| crystal | symmetry | functional | volume [Å³ per atom] | measured |
|---|---|---|---|---|
| NbMoB | Cmcm | DFT (r2SCAN) | 12.9 | - |
| Sr3Rh2Sb2 | Pbcm | DFT (r2SCAN) | 26.7 | - |
| alpha-quartz GeO2 | P3121 | hybrid DFT (HSE06) | 14.1 | volume = 13.53 Å³/atom (diffraction) |
| Na2HgSiTe4 | I-4 | DFT (r2SCAN) | 35.5 | - |
| VMnCoGa | P-43m | DFT (r2SCAN) | 12.3 | - |
| thortveitite-type calcium pyroarsenate | C2/m | hybrid DFT (HSE06) | 14.5 | - |
| ZrSnTe4 | P2/m | DFT (r2SCAN) | 34.1 | - |
| NbSe5 | Cmcm | DFT (r2SCAN) | 26.2 | - |